First-principles data

According to vdW-DF-cx, the (100) surface of WMo [Cmmm] (7.9 Å film) has an electronic density of states near the Fermi level (within about 0.2 eV) of 1.309 states/eV per atom.
According to DFT (PBE), Zn substituting for Co (4-fold site) in Co3S4 [I41/amd] (1 in 12) has a lattice constant a of 6.634 angstrom, a cell parameter along the c axis of 9.375 angstrom, an average distance from the dopant site to its 4 nearest neighbors of 2.307 angstrom and a per-atom volume change ΔV/V_0 of 3.014 %.
According to DFT (PBE), CoCuAs4 [P-1] has a volume per atom of 17.7 Å3/atom.
According to HSEsol, an atomically thin sheet of MnFeP2S6 [C2] (2 monolayers) has a largest local magnetic moment (spin contribution) of 4.416 μ_B.
At the r2SCAN meta-GGA level, TiMo2SiC4 [P3m1] shows an electronic density of states near the Fermi level (within about 0.4 eV) of 0.465 states/eV per atom.
At the DFT (PBEsol) level, a Zn2SSe(11-20) slab [P3m1] (film thickness 7.8 Å) shows a surface energy of 0.38 J/m².
At the DFT (PBEsol) level, nitrogen replacing carbon (NC) in TaNbC2 [R-3m] (1 out of 14) shows a lattice constant a of 3.141 angstrom, a cell parameter along the c axis of 15.40 angstrom, an average distance from the dopant site to its 6 nearest neighbors of 2.271 angstrom and a per-atom volume change ΔV/V_0 of -0.207 %.
At the rev-vdW-DF2 level, antimony replacing chromium (SbCr) in CrSiTe3 [R-3] (1 out of 6) shows a total spin magnetic moment of the cell of 15 μ_B and a largest local magnetic moment (spin contribution) of 3.044 μ_B.
According to PBE+D3(BJ), sulfur replacing selenium (SSe) (site 2 of 3) in Ga4TeSe3 [P3m1] (1 out of 12) has a lattice constant a of 3.842 angstrom, a cell parameter along the c axis of 16.18 angstrom, an average distance from the dopant site to its 3 nearest neighbors of 2.397 angstrom and a per-atom volume change ΔV/V_0 of -0.699 %.
At the DFT (PBEsol) level, MnSiN2 [Pna21] shows a largest local magnetic moment (spin contribution) of 3.469 μ_B.
According to RPBE, gold replacing cadmium (AuCd) in CdZn2S3 [I-4m2] (1 out of 5) (remark: doubtful: it includes the strain energy of another functional's geometry) has a ΔE_sub of 2.28 eV.
At the MACE-MPA-0 (machine-learned potential) level, Hf2SnSiO8 [P-1] shows a ΔE_f of -2.84 eV atom⁻¹.
According to DFT-LDA, carbon replacing nitrogen (CN) in α-LiH2N (12.5% C substitution) has a theoretical largest gap near E_F of 1.650 eV and a theoretical electronic gap between occupied and empty levels of 0.803 eV.
At the DFT-LDA level, antimony replacing tin (SbSn) in SnGe [R-3m] (1 out of 14) (remark: doubtful: it includes the strain energy of another functional's geometry) shows a ΔE_sub of 0.11 eV.
According to HSE06 hybrid DFT, a slab cut parallel to the (100) plane of KMgBi (approximately 7 Å thick, indexed in the ordered unit cell, with Hg on the outermost K sites) (remark: doubtful: this k-mesh is coarse for a metal) has a vacuum work function of 4.38 eV.
According to PET-OMat-S (machine-learned potential), a NiCuSb2(10-10) slab [P-3m1] (film thickness 10.5 Å) has a surface energy of 0.74 J/m².
According to rev-vdW-DF2, SnPtS2Te2 [P2/m] has a ΔE_f of -0.36 eV atom⁻¹.
According to r2SCAN meta-GGA, Se substituting for Te in ZnTe [F-43m] (1 in 16) has a theoretical largest gap near E_F of 1.738 eV and a theoretical electronic gap between occupied and empty levels of 1.738 eV. Experiment gives undoped ZnTe (F-43m) a band gap of 2.39 eV (2 K).
At the DFT (PBE) level, carbon replacing nitrogen (CN) (next to 6 Y) in Y3AlN4 [R-3m] (1 out of 16) (remark: doubtful: it includes the strain energy of another functional's geometry) shows a ΔE_sub of 4.21 eV.
According to PBE0@PBE, BaGeO3 [P212121] (remark: doubtful: the k-mesh, or the interpolation on it, may be too coarse) has a theoretical band gap of 6.23 eV.
At the r2SCAN meta-GGA level, a neutral Li interstitial in NaLiNb2O6 [R3] (40-atom cell) shows a largest host-atom relaxation distance of 0.408 angstrom.
At the r2SCAN meta-GGA level, neutral interstitial hydrogen (H_i) in MgSiAs2O8 [Amm2] (supercell size: 24 atoms) shows a largest host-atom relaxation distance of 0.483 angstrom.
At the DFT (PBE) level, the (110) surface of ScAg2Al [Fm-3m] (9.2 Å film) shows a vacuum work function of 4.01 eV.
According to SevenNet-l3i5 (machine-learned potential), a 1T-PtTe2(11-20) slab (film thickness 6.1 Å) has a surface energy of 0.56 J/m².
According to PET-OMAD-S (machine-learned potential), neutral interstitial lithium (Li_i) in ZnCd3Te4 [P-43m] (32-atom supercell, referenced to the pure elements) has an energy of formation of -0.74 eV.
At the DFT (PBEsol) level, a cotunnite-type PbF2(010) slab (film thickness 7.7 Å) shows an E_vac − E_CBM of 2.26 eV.
According to SevenNet-0 (machine-learned potential), a neutral selenium-site vacancy (VSe) (site 3 of 4) in W3MoSe8 [Pmm2] (24-atom supercell, referenced to the pure elements) (remark: doubtful: it includes the strain energy of another functional's geometry) has an energy of formation of 2.79 eV.
At the PET-MAD-S 1.6 (machine-learned potential) level, Ta2VC3 [Immm] shows a volume per atom of 10.4 Å3/atom.
At the DFT-LDA level, the (11-20) surface of NbVC [P3m1] (6.0 Å film) (remark: doubtful: it includes the strain energy of another functional's geometry) shows a surface energy of 3.52 J/m².
According to DFT (PBE), WMoTe4 [Pmn21] has an electronic density of states near the Fermi level (within about 0.4 eV) of 0.327 states/eV per atom.
At the DFT (PBE) level, a c-BAs(110) slab (film thickness 21.9 Å) shows a theoretical band gap of 0.25 eV. Experiment gives BAs (cubic, F-43m) a band gap of 2.1 eV (single crystal, (110) face, approximate, interior of cleaved surface, p-type, possible tip-induced band bending, scanning tunnelling spectroscopy).
At the r²SCAN+D3(BJ) level, an atomically thin sheet of WSSe [P-3m1] (2 monolayers) shows an E_vac − E_CBM of 3.43 eV.